Q: What does r2SCAN give for hexagonal HfZr2RuN4 (P-6m2)?
A: The N(E) within ~0.2 eV of E_F is 0.463 states/eV per atom.

Q: What does HSE06 give for monoclinic Mg2RhAl2In (C2/m)?
A: The mean atomic volume is 18.1 Å^3/atom.

Task: estimate the WC result for tetragonal InPS4 (I-4) (uniaxial strain ε = +0.5% along [001]).
Answer: calculated energy gap 2.27 eV
Measurements on unstrained InPS4 (I-4) find a band gap of 3.44 eV.

Q: What does HSE06 give for tetragonal TaP (I4_1md) (+0.8% isotropic strain within the (001) plane)?
A: The E_strained − E_unstrained is 2.582 meV/atom and the ⟨σ_∥⟩ (tension positive) is 3.354 GPa.

Task: estimate the MACE-MPA-0 (machine-learned potential) result for tetragonal K2PdBr4 (I4/mmm).
Answer: E_f -1.33 eV/atom
Experiment gives K2PdBr4 (P4/mmm) a formation enthalpy of -908.8 kJ/mol, or -1.346 eV/atom.

Task: estimate the PBEsol result for K2NaOI (P4/mmm) (remark: doubtful).
Answer: harmonic mean of the directional hole effective masses 1.227 mₑ

Task: estimate the r2SCAN result for tetragonal KCaSb (P4/nmm).
Answer: E_f -0.98 eV/atom

Q: What does LDA give for WC-type NbN?
A: The mean atomic volume is 10.7 Å^3/atom.
In experiments on it, the volume is 10.44 Å³/atom (diffraction).

Task: estimate the rev-vdW-DF2 result for rhombohedral In2Al2As3Sb (R3m).
Answer: mean atomic volume 28.1 Å^3/atom

Q: What does r2SCAN give for Pt2P3N (P21) (-3% uniaxial strain along [010])?
A: The E_strained − E_unstrained is 15.34 meV/atom and the uniaxial stress (tension positive) is -11.89 GPa.

Q: What does PBEsol give for orthorhombic Zr2CuB2 (Cmmm) (constrained to the Ti2CuB2 lattice)?
A: The ρ(300 K) is 14.3 μΩ·cm.

Task: estimate the rSCAN result for rhombohedral Ca2SSe (R-3m) (-0.75% isotropic strain within the (0001) plane).
Answer: E_strained − E_unstrained 1.068 meV/atom and ⟨σ_∥⟩ (tension positive) -0.846 GPa